How well do first-principles methods describe (C4H6O4)(CH4ON2) (C2/c)?

### Volume
| source | value | notes |
|---|---|---|
| experiment | 8.90 Å³/atom | 150 K, diffraction |
| r2SCAN+D3(BJ) | 8.513 Å³/atom | calculated |
| rVV10 | 8.633 Å³/atom | calculated |
| r2SCAN+rVV10 | 8.4 Å³/atom | calculated |
| PET-OMAD-S+D3(BJ) (machine-learned potential) | 8.433 Å³/atom | calculated |